First-principles data

DFT (LDA) run on orthorhombic dicobalt phosphide, (100) in-plane biaxial strain of +2.4% finished: volume per atom = 10.1 Å³ per atom; vs measured: unstrained Co2P (Pnma): volume = 10.92 Å³/atom (diffraction)